Computed values

Compound & Symmetry & Case & Method & Result & observed \\
\hline
orthorhombic YReRu$_2$Si$_2$ & Cmmm, No. 65 & - & optB88-vdW & average DOS within approximately ±0.2 eV of the Fermi level 0.826 states/eV per atom & - \\
NbMoS$_4$ & - & free-standing 2D crystal & r²SCAN+SOC & average DOS within approximately ±0.2 eV of the Fermi level 0.410 states/eV per atom & - \\
orthorhombic Ni$_2$GaAs & Pmn2$_1$, No. 31 & -1% [010] uniaxial strain & DFT-LDA & average DOS within approximately ±0.2 eV of the Fermi level 0.404 states/eV per atom & - \\
CaCu3Zn2 & Cmmm & -3% biaxial strain in the (010) plane & WC & average DOS within approximately ±0.2 eV of the Fermi level 0.434 states/eV per atom; strain energy 16.30 meV atom⁻¹; mean in-plane stress σ$_∥$ (positive = tensile) -5.426 GPa & - \\
fcc Ir & Fm-3m & - & GGA-PBE & average DOS within approximately ±0.2 eV of the Fermi level 0.947 states/eV per atom; avg. Fermi velocity v$_F$ 7.732 10⁵ m/s; Hill shear modulus 232.1 GPa; Young's modulus (Voigt–Reuss–Hill average) 573.4 GPa; second-order elastic constant C$_{11}$ 607.6 GPa; second-order elastic constant C$_{12}$ 238.2 GPa & shear modulus 210 GPa (fcc, 298 K, annealed), Young's modulus 520 GPa (fcc), C11 599.47 GPa (single crystal, 298 K), C12 242 GPa (single crystal, 300 K) \\
monoclinic CoNiSi$_2$ & P2$_1$, No. 4 & -1.2% [100] uniaxial strain & GGA-PBE & average DOS within approximately ±0.2 eV of the Fermi level 0.401 states/eV per atom & - \\
orthorhombic NbW$_4$ & Fmmm, No. 69 & - & DFT-LDA & average DOS within approximately ±0.2 eV of the Fermi level 0.420 states/eV per atom & - \\
monoclinic Ti$_2$Mo$_3$Ni & Cm, No. 8 & pressure: 6 GPa & GGA-PBE & average DOS within approximately ±0.2 eV of the Fermi level 1.113 states/eV per atom & - \\